formula  space group  system  functional  remark  result  lab value
orthorhombic FeCoPt₂B₂  Fmm2  -  revTPSS  -  density of states within about 0.2 eV of the Fermi level 0.628 states/eV per atom; spin polarisation near the Fermi level -38.44 %; largest spin moment on one atom 2.390 μB  -
monoclinic TiNb₃  P2/m  in the HfNb₃ lattice  DFT (PBE)  -  density of states within about 0.2 eV of the Fermi level 1.633 states/eV per atom  -
tetragonal Mn₂GaAl₂Ge  P4mm  +1.6% equibiaxial strain in (001), other strain components zero  DFT (PBE)  -  density of states within about 0.2 eV of the Fermi level 0.328 states/eV per atom; spin polarisation near the Fermi level -12.32 %; largest spin moment on one atom 2.018 μB; mean in-plane stress, positive in tension 3.966 GPa  -
orthorhombic CoAuSn₈  C222  -  optB86b-vdW  -  density of states within about 0.2 eV of the Fermi level 0.443 states/eV per atom  -
cubic PtCu₃  Pm-3m  in the PtNi₃ lattice  LDA (VWN)  -  density of states within about 0.2 eV of the Fermi level 0.437 states/eV per atom  -
tetragonal ordered FeS₀.₅Se₀.₅  P4/nmm  -  rev-vdW-DF2  doubtful  density of states within about 0.2 eV of the Fermi level 0.641 states/eV per atom  -
monoclinic IrNi₃Ge₂Si₂  Pm  +4.5% equibiaxial strain in (100), other strain components zero  DFT (PBEsol)  -  density of states within about 0.2 eV of the Fermi level 0.373 states/eV per atom; energy relative to the unstrained cell 54.09 meV/atom; mean in-plane stress, positive in tension 13.10 GPa  -
Nb3Mo5  C2/m  -  DFT-LDA  -  density of states within about 0.2 eV of the Fermi level 0.533 states/eV per atom  -
rock-salt ZrN  Fm-3m  -  DFT (PBE)  -  density of states within about 0.2 eV of the Fermi level 0.337 states/eV per atom; mean Fermi velocity 10.10 10⁵ m/s; shear modulus (Hill average) 147.0 GPa; Young's modulus (Hill average) 368.8 GPa; elastic constant C11 529.0 GPa; elastic constant C12 111.2 GPa  shear modulus = 160 GPa, Young's modulus = 392 GPa (polycrystal, sound velocity), C11 = 471 GPa (295 K, neutron scattering), C12 = 88 GPa (rock salt)
Ag3Sn  P-6m2  at 2.5 GPa  DFT-LDA  -  density of states within about 0.2 eV of the Fermi level 0.263 states/eV per atom; mean Fermi velocity 12.33 10⁵ m/s  -
Co8BN  P-42m  -  DFT (PBEsol)  -  density of states within about 0.2 eV of the Fermi level 1.030 states/eV per atom; spin polarisation near the Fermi level -55.11 %; largest spin moment on one atom 1.212 μB  -
rhombohedral SrTi₂HfO₆  R32  -  DFT-LDA  -  density of states within about 0.2 eV of the Fermi level 0.544 states/eV per atom; spin polarisation near the Fermi level 16.84 %; largest spin moment on one atom 0.384 μB  -